DFT results

Crystal; Space group; Case; Method; Remark; Result; experimental value
Ga3PAs2; I-4m2; -; GFN1-xTB (tight binding); -; "elastic stiffness constant C44 37.83 GPa; Poisson's ratio from the Hill-averaged bulk and shear moduli 0.282; HV (empirical estimate) 4.655 GPa; polycrystalline P-wave velocity 4.701 km/s; transverse sound velocity vt of the polycrystalline aggregate 2.589 km/s; elastic-constant Debye temperature TD 300.1 K"; -
ZrTi4N5; C2/m; -2% uniaxial strain along [010]; PBEsol; -; V/N 9.7 Å³/atom; -
B1 SiC; -; -; PBEsol; -; DOS within ~0.2 eV of EF 0.148 states/eV per atom; -
Ba2FeNbO6; P4/mmm; +1.6% biaxial strain in the (110) plane; HSE06; -; magnetic moment per atom 0.50 μB per atom; -
HfSi3C4; P3m1; at 6 GPa; PBEsol; -; electron effective mass m* 0.41 m_e; -
Mn3RhN; Pm-3m; -; PET-OMat-S (machine-learned potential); -; V/N 11.9 Å³/atom; -
Cd3Bi2; Pn-3m; -; PBEsol; -; V/N 32.7 Å³/atom; -
Cd5PbS5Se; P3m1; at 0.5 GPa; r2SCAN; -; harmonic mean of the directional hole effective masses 0.453 m_e; -
Li3ScF2Cl4; I4/mmm; -; PET-MAD-S 1.6 (machine-learned potential); -; "elastic stiffness constant C11 47.44 GPa; elastic stiffness constant C12 6.34 GPa; elastic stiffness constant C13 11.97 GPa; elastic stiffness constant C33 115.1 GPa; elastic stiffness constant C44 -17.87 GPa"; -
HfCo2; Fd-3m; -; r2SCAN; doubtful; V/N 13.6 Å³/atom; volume = 13.68 Å³/atom (diffraction)
4H-BaMnO3; P63/mmc; +3% biaxial strain in the (11-20) plane, other dimensions held; PBEsol; "not the ground state; doubtful"; E_strain 21.44 meV/atom; -
h-BN; P63/mmc; +2.25% shear strain between [11-20] and [1-100]; rev-vdW-DF2; doubtful; harmonic mean of the directional hole effective masses 0.970 m_e; -